Calculated properties

Rh₃Co₄ in R3̄m, rhombohedral, (112̄0) facet, film 3.9 angstroms in thickness
functional: DFT-LDA
density of states N(E) averaged over approximately E_F ± 0.2 eV: 1.891 states/eV per atom
spin polarisation near the Fermi level: -32.02 %
maximum site-projected spin moment: 1.962 μB

D019 Ti₃Sn, (101̄1) facet, film 3.4 angstroms in thickness
functional: GGA-PBEsol
density of states N(E) averaged over approximately E_F ± 0.2 eV: 1.576 states/eV per atom

MgHg2Te3 in P3m1, Bi substituting for Te (site 3 of 6), 1 in 18
functional: r²SCAN
substitution energy E_sub: 1.60 eV

La₃ZnIn₂ in P3̄m1, trigonal
functional: r²SCAN
volume: 29.8 Å^3/atom

Sc₃RuGa₂Zn₃ in P6̄2m, hexagonal
functional: PET-MAD-S 1.6 (machine-learned potential)
isotropic shear modulus μ (Hill approximation): 42.42 GPa
Young's modulus (Voigt–Reuss–Hill average): 108.9 GPa
elastic stiffness c11: 124.2 GPa
elastic stiffness c12: 53.06 GPa
elastic stiffness c13: 66.32 GPa
elastic stiffness c33: 138.5 GPa

CoPt₃ in P4/mmm, tetragonal
functional: MEAM (force field)
volume: 14.3 Å^3/atom
expt.: CoPt3 (Pm-3m): volume = 14.06 Å³/atom (diffraction)

Ca₂CoC₂N₂ in C2/c, monoclinic, Ni_Co defect, 1 of 4 replaced
functional: HSE
remark: doubtful: it includes the strain energy of another functional's geometry
substitution energy E_sub: -0.14 eV

B8P6SbAs in Amm2
functional: GGA-PBEsol
remark: doubtful: it relaxed to a cell whose proportions differ from the given one's by over 8%
hole effective mass (harmonic mean over directions): 0.277 m0
energy of mixing ΔE_mix (reference states: B₄P₃As and B₄P₃Sb, both in space group I4̄2m): 7.188 meV per atom

B₂AlIn₅Sb₄As₄ in Imm2, orthorhombic
functional: PET-OMat-S (machine-learned potential)
polycrystalline longitudinal sound velocity: 4.036 km/s
transverse elastic wave velocity in the polycrystal: 2.189 km/s
Θ_D (elastic): 241.6 K

Mg5ZnO6 in P4/mmm, Al substituting for Zn, 1 in 4
functional: r²SCAN
a-axis length: 2.991 angstrom
unit cell dimension c: 12.65 angstrom
average distance from the dopant site to its 6 nearest neighbors: 1.952 angstrom
volumetric strain based on volume per atom: 0.617 %

Al₃AsSb₂ in I4̄m2, tetragonal, (100) facet, film 4.3 angstroms in thickness
functional: GGA-PBEsol
ionization energy: 5.14 eV

Cu5Si in P-62m
functional: GGA-PBEsol
incompressibility: 170 GPa

Ta₂MoSi₂ in P4/mbm, tetragonal, (100) facet, film 9.8 angstroms in thickness
functional: r²SCAN
mean distance to the closest neighbouring atom: 2.509 angstrom
vertical distance between the film's topmost and bottommost nuclei: 8.496 angstrom
closest atom–atom distance: 2.410 angstrom

CoPdZnO₄ in Imma, orthorhombic, Cd_Zn defect, 1 of 4 replaced
functional: r²SCAN
density of states N(E) averaged over approximately E_F ± 0.4 eV: 0.128 states/eV per atom
maximum site-projected spin moment: 0.536 μB

Ni₆ZnSn in P6̄m2, hexagonal, Co_Ni defect (site 2 of 2), 1 of 18 replaced
functional: GGA-PBEsol
remark: doubtful
M_tot per cell: 4.279 μB

Ba₂Pd₄Zn₃Ga in P4̄m2, tetragonal, neutral V_Zn defect (4-fold site), supercell of 30 atoms
functional: r²SCAN
density of states N(E) averaged over approximately E_F ± 0.4 eV: 0.420 states/eV per atom